formula, symmetry, case, functional, remark, result, experiment
rhombohedral KRb2Ag3Sb2, R-3m, -, PBEsol, -, formation enthalpy -0.3 eV atom⁻¹, -
cubic ScZr3O, Pm-3m, -, MACE-MPA-0 (machine-learned potential), -, bulk modulus B 106 GPa, -
titanite-type CaGe2O5, C2/c, "biaxially strained by +2% in the (001) plane, cell otherwise fixed", HSE06, -, computed VBM–CBM gap 4.3 eV, -
cubic NaAgSe, F-43m, -, PBEsol, -, bulk modulus B 45 GPa, -
rhombohedral CdInPTe, R3m, -, GW (G₀W₀@r2SCAN), -, computed direct band gap 0.527 eV, -
trigonal Al3P2Sb, P3m1, "uniaxial strain ∥ [11-20]: -2.4%, transverse dimensions constant", r2SCAN, -, mean distance to the closest neighbouring atom 2.400 angstrom; shortest Sb–X distance (X in the first shell) 2.549 angstrom; longest Sb–neighbour distance in the first coordination sphere 2.641 angstrom, -
tetragonal HfZr2Ru3, P4/mmm, -, AM05, -, density of states within about 0.2 eV of the Fermi energy 0.286 states/eV per atom, -
monoclinic LuAlNb2O8, Cm, -, HSE06, -, computed VBM–CBM gap 4.8 eV, -
rhombohedral KLaTl2I6, R3, -, SevenNet-0 (machine-learned potential), -, lowest zone-center optical phonon frequency (negative if imaginary) 20.19 cm⁻¹, -
Rh2PdAl, I4/mmm, on the lattice of Rh2PdSn, LDA, -, density of states within about 0.2 eV of the Fermi energy 1.347 states/eV per atom; mean Fermi speed 2.102 10⁵ m/s, -
tetragonal Al6PAs5, P-4m2, at p = 2 GPa, M06-2X, -, computed VBM–CBM gap 4.0 eV, -
tetragonal ZrIn3, I4/mmm, +1.2% biaxial strain parallel to (001), r2SCAN, without LO-TO splitting, maximum zone-center phonon frequency (no LO-TO splitting) 174 cm⁻¹, -
Mg3STe2, Imm2, -, LDA, -, formation enthalpy -1.0 eV atom⁻¹, -
tetragonal Hf2ZrCuN, P4/mmm, -, optB88-vdW, -, computed VBM–CBM gap 0.0 eV, -
ZrS2, R-3m, +2% biaxial strain in the (0001) plane, rev-vdW-DF2, -, volume per atom 23 Å3/atom, -
Cu2InSb2, P-3m1, -, HSE06, -, bulk modulus B 61 GPa, -
La3Tl2Zn, P-3m1, -, PBEsol, -, density of states within about 0.4 eV of the Fermi energy 0.953 states/eV per atom; excess enthalpy over a mechanical mixture of Pm-3m LaTl and Pm-3m LaZn 23.04 meV/atom, -
Zr2TiAg, P42/mmc, -, PBEsol, -, electrical resistivity at 300 K 64 μΩ·cm, -
trigonal Co5Pd, P-3m1, at p = 10 GPa, LAK, -, total magnetic moment per atom 1.6 Bohr magnetons per atom, -
rhombohedral K3RbBeAs2, R3m, -, r2SCAN+D3(BJ), -, volume per atom 34 Å3/atom, -
monoclinic Cs2SiS3, C2/m, "uniaxial strain ∥ [010]: -2.25%, transverse dimensions constant", r2SCAN, -, total energy per atom referenced to zero strain 2.049 meV/atom; uniaxial stress σ (positive in tension) -0.905 GPa, -
monoclinic In3P2As, Cm, -, SCAN, doubtful: it includes the strain energy of another functional's geometry, formation enthalpy -0.3 eV atom⁻¹, -
Mn2Sn, I4/mmm, -, HSE06, doubtful: it relaxed to a cell whose proportions differ from the given one's by over 8%, lowest zone-center optical phonon frequency (negative if imaginary) 121.3 cm⁻¹, -
trigonal Sn2Zn2S3Se, P3m1, -, TASK, -, CBM effective mass 0.65 m0, -
orthorhombic Ba2Ta2O7, Imma, lattice parameters set to Ba2Bi2O7 values, HSE06, without LO-TO splitting, maximum zone-center phonon frequency (no LO-TO splitting) 773 cm⁻¹, -
rhombohedral Ti3MoCN3, R3m, -, PBEsol, -, "elastic constant C33 523.2 GPa; elastic constant C44 209.6 GPa; Poisson's ratio (Voigt–Reuss–Hill average) 0.242; aggregate compressional wave velocity VP 9.370 km/s; speed of sound (shear waves, polycrystal) 5.468 km/s; θD^el 851.2 K", -
hexagonal ZnTe, P6422, -1.2% biaxial strain parallel to (11-20), PBEsol, without LO-TO splitting, maximum zone-center phonon frequency (no LO-TO splitting) 210 cm⁻¹, unstrained ZnTe (F-43m): highest zone-centre phonon = 176.8 cm⁻¹ (inelastic neutron scattering at room temperature)
TaMoAs2, Imm2, "+2% biaxial strain in the (100) plane, other dimensions held", PBEsol, -, density of states within about 0.2 eV of the Fermi energy 0.386 states/eV per atom; mean Fermi speed 4.442 10⁵ m/s; ħω_p (directional average) 3.544 eV; orientation-averaged ρλ product 18.88 10⁻¹⁶ Ω m²; total energy per atom referenced to zero strain 16.91 meV/atom; average in-plane stress (tensile positive) 7.853 GPa, -
monoclinic Ga3AlSeS5, Cm, -, PBEsol, -, formation enthalpy -0.8 eV atom⁻¹, -
rhombohedral Zn3Al2O6, R3m, lattice parameters set to Zn3Ga2O6 values, HSE06, -, computed VBM–CBM gap 3.4 eV, -
rhombohedral CrMo3Ru2, R-3m, "biaxially strained by +2.4% in the (11-20) plane, cell otherwise fixed", PBEsol+DMFT, -, maximum long-time d-shell magnetic moment in the paramagnetic phase 0.291 μ_B; max. d-shell μ_inst 1.997 μ_B; mass enhancement factor 1.239, -
Pb2ZnSnSe4, P2/m, -, PBEsol, -, θD^el 200.3 K, -